Calculated properties

| Formula | Space group | System | experiment | Theory | Calculated E_g [eV] |
|---|---|---|---|---|---|
| Zr3CN2 | P-3m1 | lattice fixed to that of Ti3CN2 | - | mBEEF | 0.00 |
| orthorhombic perovskite strontium zirconate | Pnma | - | - | GW (G0W0 from r²SCAN) | 5.51 |
| Ga4BAs4Sb | R3m | - | - | DFT-PBEsol | 0.00 |
| TiRhCu | I4mm | - | - | DFT-HSE06 | 0.00 |
| cotunnite hafnium oxide | - | - | HfO2 (phase not stated): band gap = 6.0 eV (gate oxide) | DFT-HSE06 | 5.01 |
| ordered Al0.75Ga0.25P0.25As0.25Sb0.5 | Amm2 | - | - | HSE03 | 0.84 |
| ZrAgCd2 | P4/mmm | - | - | WC | 0.00 |
| LiAlSe2 | I-42d | on the lattice of LiAlS2 | unstrained LiAlSe2 (Pna21): band gap = 3.6 eV (powder, optical band gap) | DFT-HSE06 | 3.47 |
| ordered BaGa0.5Al0.5 | R3m | ε_biax = +4.5% in the (0001) plane, all other strains zero | - | SCAN | 0.00 |
| LaPtGe3 | I4mm | +3% uniaxial strain along [001] | - | DFT-PBEsol | 0.00 |
| ordered GaP0.5As0.25Sb0.25 | P3m1 | - | - | optB88-vdW | 0.00 |
| ordered ZnSn0.5Si0.5As2 | I-42m | at a pressure of 1.5 GPa | - | HISS | 1.16 |
| CaMg3La2 | P4/mmm | - | - | r²SCAN+SOC | 0.00 |
| MgTiF6 (magnesium hexafluorotitanate) | R-3 | - | - | DFT (LDA) | 4.58 |
| ordered Mg0.5Zn0.5PbAs2 | I-4 | - | - | rSCAN | 0.00 |
| Cd2Sn2As2BiSb | C2 | at a pressure of 1 GPa | - | HISS | 0.28 |